Simulation summary

Compound	Space group	System	Theory	Remark	Result	measured
InAl2BN4	P-42m	+3% isotropic strain within the (001) plane	CHGNet 0.3.0 (machine-learned potential)	-	strain energy 11.58 meV/atom; average in-plane stress (tensile positive) 5.746 GPa	-
MgZn7Si4	P-43m	-	PET-OMat-S (machine-learned potential)	-	bulk modulus 63 GPa	-
Nb3PtN	Pmmm	-	r²SCAN	-	mean density of states in a window of roughly ±0.2 eV centred on EF 0.720 states/eV per atom	-
Sc2AlGaN4	C2/m	-	PET-OMAD-S (machine-learned potential)	-	average volume per atom 10 Å3/atom	-
Mn2CoGa	F-43m	+1.6% isotropic strain within the (111) plane	GGA-PBEsol	doubtful; without LO-TO splitting	highest-frequency Γ mode without LO–TO splitting 289 cm⁻¹	-
MgLaPt2Zn2	P-3m1	-	SevenNet-0 (machine-learned potential)	without LO-TO splitting	highest-frequency Γ mode without LO–TO splitting 208 cm⁻¹	-
Cu2CdSiSSe3	Cm	-0.8% uniaxial strain along [100]	TM	-	average volume per atom 21 Å3/atom	-
9R Cu	-	-	GFN1-xTB (tight binding)	-	average volume per atom 14 Å3/atom	Cu (Fm-3m): volume = 11.49 Å³/atom (180 K, diffraction)
V2GeO	R3m	-	MACE-MPA-0 (machine-learned potential)	doubtful: it relaxed to a cell whose proportions differ from the given one's by over 8%	G_VRH 46.60 GPa; Hill-averaged Young's modulus 125.1 GPa; C11 217.6 GPa; C12 130.2 GPa; C13 77.95 GPa; C33 196.1 GPa	-
SrBeSbH	P3m1	+1.5% [0001] uniaxial strain	PET-MAD-S 1.6 (machine-learned potential)	-	min. optical phonon freq. at Γ (imag. as negative) 117.8 cm⁻¹	-
Cs3AuI2	I4/mmm	-	r2SCAN+D3(BJ)	-	average volume per atom 54 Å3/atom	-
Cs2GeCl6	Fm-3m	-	r²SCAN	-	formation energy from the elements -1.7 eV per atom	formation enthalpy = -1451 kJ/mol, or -1.671 eV/atom (single crystal, 298 K)
YPtNi	Imma	-	DFT-LDA	doubtful: it includes the strain energy of another functional's geometry	formation energy from the elements -0.9 eV per atom	-
AgCuF6	R-3	under biaxial strain of +2.4% in the (11-20) plane, other dimensions fixed	r²SCAN	-	maximum local spin moment 1.048 Bohr magnetons; average in-plane stress (tensile positive) 2.402 GPa	-
AuAgCu2	I4/mmm	-	PET-MAD-S 1.6 (machine-learned potential)	-	min. optical phonon freq. at Γ (imag. as negative) 92.41 cm⁻¹	-
Ca2MgSe3	Cc	-	MACE-MPA-0 (machine-learned potential)	-	average volume per atom 33 Å3/atom	-
LiY2AuO2Te2	P-4m2	+0.8% [100] uniaxial strain	r²SCAN	-	average volume per atom 20 Å3/atom	-
Ba2PdAuP2	P-6m2	at 6 GPa	rev-vdW-DF2	doubtful: the average over energy may be far from the value at the Fermi level itself, and can even change the other way	mean density of states in a window of roughly ±0.2 eV centred on EF 0.223 states/eV per atom	-
Ti2Rh4SiGe	Cmmm	-	r²SCAN	-	calculated band gap 0.0 eV	-
Ba3Hf2O7	I4/mmm	-	GGA-PBEsol	-	min. optical phonon freq. at Γ (imag. as negative) 61.45 cm⁻¹	-
Ti2SnS5Te	P1	-	HISS+SOC	-	calculated minimum direct band gap 1.407 eV	-
GaAlAsSb	P3m1	-	PET-OMAD-S (machine-learned potential)	without LO-TO splitting	highest-frequency Γ mode without LO–TO splitting 319 cm⁻¹	-
Ge4S2SeTe	Cm	-	GGA-PBEsol	-	formation energy from the elements -0.2 eV per atom	-
BeHgCdS3	Imm2	-	GGA-PBEsol	-	CBM effective mass 0.14 m_e	-
LiSbS2	Pnma	-	BEEF-vdW	-	calculated band gap 1.7 eV	-
Zn3Ge	Pm-3m	fixed Cu3Ge cell	HSE	-	calculated band gap 0.0 eV	-
TiAuAl	F-43m	-	PBEsol0	-	calculated band gap 1.8 eV	-
Ba2AuIn3	Cm	+3% biaxial strain in the (001) plane, other dimensions held	r²SCAN	-	mean nearest-neighbour distance 3.189 Å; distance from indium to the closest atom in its first coordination shell 2.956 Å; maximum first-shell In–neighbour separation r_max 3.356 Å	-
CdLa2	Cmcm	-	r²SCAN	-	mean density of states in a window of roughly ±0.2 eV centred on EF 1.020 states/eV per atom; G_VRH 17.37 GPa; Hill-averaged Young's modulus 45.01 GPa; νH 0.295; speed of sound (longitudinal, polycrystalline) 3.024 km s⁻¹; polycrystalline shear wave velocity 1.630 km s⁻¹	-
Ga2TeS	P-3m1	-	evGW0@r2SCAN	-	calculated band gap 1.9 eV	-
Sr2CuO3	Immm	+2.4% isotropic strain within the (001) plane	HSE	-	calculated band gap 0.0 eV	unstrained Sr2CuO3 (Immm): optical gap = 1.5 eV (roughly, the absorption edge, at an unstated temperature)
Sc2CF2	P-3m1	-	HSE06+D3(BJ)	-	average volume per atom 12 Å3/atom	-